Computed values

monoclinic MoOCl2 (No. 12) | B3LYP (remark: it relaxed far from the starting structure) | unit-cell edge length a 19.110 Å | length of lattice vector b 3.783 Å | cell length c 6.707 Å | interaxial angle β 104.39 deg; vs experiment: a = 12.721, b = 3.755, c = 6.524 Å (monoclinic NbOCl2-type layered, on the paper's own axes)